First-principles data

ScMg2Zr [P4mm] / r²SCAN / modulus of rigidity (G) 39.5 GPa / Young's modulus E 96.0 GPa / Poisson ratio (ν) 0.21 / density 3.31 g/cc / inverse volume compressibility 55.9 GPa / A^U 1.5
Mn5Ir [C2/m] / r²SCAN / second-order elastic constant C46 -2.3 GPa
LaPt3Sn [P4mm] / r²SCAN / atomic volume 21.4 A^3/atom
K2Sc2ZrSe6 [C2/m] / HSE / calculated Eg 1.86 eV
Ba3Sr2InAl5 [P-6m2] / r²SCAN / modulus of rigidity (G) 19.2 GPa / Young's modulus E 47.8 GPa / Poisson ratio (ν) 0.24 / density 4.01 g/cc / inverse volume compressibility 31.1 GPa / A^U 0.02
Ba3Ga4O9 [P-1] / r²SCAN shifted to the HSE06 gap / index of refraction at 589 nm for light polarized 28° from the c-axis 1.78 / refractive index for 589 nm light polarised at an angle of 38° to the b-axis 1.79 / refractive index at 589 nm in a direction 41° from the a axis 1.80
Ta2Nb2In [C2/m] / r²SCAN / electric field gradient Vzz at Ta 21.7 ×10²¹ V/m² / asymmetry parameter of the electric field gradient at Ta 0.46 / Ta NQCC (absolute value) 1666 MHz / frequency of the uppermost Ta NQR line 349 MHz / electric field gradient Vzz at Nb -5.54 ×10²¹ V/m² / asymmetry parameter of the electric field gradient at Nb 0.28
RbReF6 [R-3m] / r²SCAN / saturation magnetisation μ_0M_s 0.18 T
Ti6RuSi2 [P-62m] / r²SCAN / mean Bader basin volume V_Bader of Ti 11.8 Å^3 / mean Bader basin volume V_Bader of Ru 24.2 Å^3 / mean Bader basin volume V_Bader of Si 23.0 Å^3
KYbMo2O8 [Pbcn] / r²SCAN / Yb atomic magnetic moment μ(Yb) 0.95 μB
Rb4CePa3S12 [Im-3m] / r²SCAN+rVV10 / L* 58 / CIE 1976 a* coordinate -3 / b* value 5 / colour coordinate C* (CIELAB) 6
InSnVBr6 [P312] / r²SCAN+U+rVV10 / energy above the hull (EAH) 118 meV atom⁻¹ / density 4.36 g/cc / energy of formation including the spin-orbit interaction -0.864 eV per atom
Rb2NaInSb2 [Ibam] / r²SCAN+rVV10 / calculated Eg 1.03 eV
MgZr4Se8 [C2/m] / r²SCAN / electric field gradient Vzz at Mg -0.66 ×10²¹ V/m² / asymmetry parameter of the electric field gradient at Mg 0.04 / Mg NQCC (absolute value) 3.16 MHz / frequency of the uppermost Mg NQR line 0.949 MHz
Ti4Nb2In3C3 [C2/c] / r²SCAN / formation energy per atom -0.71 eV per atom
NaNpBr5 [C2/c] / r²SCAN+rVV10 shifted to the HSE06 gap / long-wavelength refractive index 1.88 / ion-clamped dielectric constant 3.54 / refractive index at a wavelength of 589 nm 1.95 / long-wavelength birefringence 0.101 / birefringence value (Δn) at λ = 589 nm 0.125 / constringence 16
NaOH [Pbcm] / r²SCAN / mean Bader basin volume V_Bader of Na 8.1 Å^3 / mean Bader basin volume V_Bader of O 17.7 Å^3 / mean Bader basin volume V_Bader of H 2.6 Å^3
Tl3Mn2Br8 [C2/m] / r²SCAN+U+rVV10 / saturation magnetisation μ_0M_s 0.24 T / spin polarisation at the Fermi level 100 %
La2NiAuC [P4/mmm] / r²SCAN / L* 79 / CIE 1976 a* coordinate -5 / b* value 7 / colour coordinate C* (CIELAB) 8
CsHg2(NO3)2 [P-1] / r²SCAN / atomic volume 20.4 A^3/atom
Y2Cu4AgGa3 [P-4m2] / r²SCAN / mean Bader basin volume V_Bader of Y 16.1 Å^3 / mean Bader basin volume V_Bader of Cu 16.5 Å^3 / mean Bader basin volume V_Bader of Ag 20.4 Å^3 / mean Bader basin volume V_Bader of Ga 18.0 Å^3
Y2Ni4AgGe3 [P-4m2] / r²SCAN / D(EF) 0.63 per eV per atom
Ba5SnCl5 [C2/m] / r²SCAN+rVV10 / mean net atomic charge of Ba from Bader analysis 1.32 e / mean net atomic charge of Sn from Bader analysis -2.13 e / mean net atomic charge of Cl from Bader analysis -0.90 e
ordered Ag3In0.2Ga0.8 [P4/mmm] / r²SCAN / formation energy per atom 0.01 eV per atom
Ba2Pt3RhO12 [R-3m] / r²SCAN / calculated energy gap including spin-orbit interaction 0.00 eV
Sr3Cu4Ge4 [Immm] / r²SCAN / mean Bader basin volume V_Bader of Sr 18.8 Å^3 / mean Bader basin volume V_Bader of Cu 18.2 Å^3 / mean Bader basin volume V_Bader of Ge 25.0 Å^3
C6H6CuIN2O [P21/c] / r²SCAN+rVV10 / atomic volume 11.3 A^3/atom; vs measured: volume = 12.84 Å³/atom (173 K, diffraction)
SbO2H5Cl6 [C2/c] / r²SCAN+rVV10 / formation energy per atom -1.00 eV per atom
SrLaRh5As2 [P4/mmm] / r²SCAN / La 5d electron count per atom (filled states) 2.3 / occupied La 5d band centre relative to EF -2.42 eV / La 4f electron count per atom (filled states) 0.3 / occupied La 4f band centre relative to EF -1.74 eV / Rh 4d electron count per atom (filled states) 8.4 / occupied Rh 4d band centre relative to EF -2.19 eV
Ti2CrAu [P4/mmm] / r²SCAN / unscreened Drude plasma energy 4.56 eV / lowest principal unscreened plasma frequency 4.32 eV / lowest plasmon energy 13.73 eV / percentage of solar radiation absorbed by an opaque slab 43 % / daylight transmittance of a 10 nm film 19 % / bandwidth of hyperbolic dispersion 0.00 eV
ZrMnIn5 [P4/mmm] / r²SCAN / Fermi-level DOS projected onto Zr 4d orbitals (per eV per Zr atom) 0.63 / Fermi-level DOS projected onto Mn 3d orbitals (per eV per Mn atom) 0.54 / Fermi-level DOS projected onto In 5s orbitals (per eV per In atom) 0.043 / Fermi-level DOS projected onto In 5p orbitals (per eV per In atom) 0.16
Na2Po5 [C2/m] / r²SCAN+rVV10 / reflectance at 450 nm 55 % / reflectance at 550 nm 56 % / reflectance at 633 nm 57 % / reflectance at 650 nm 57 %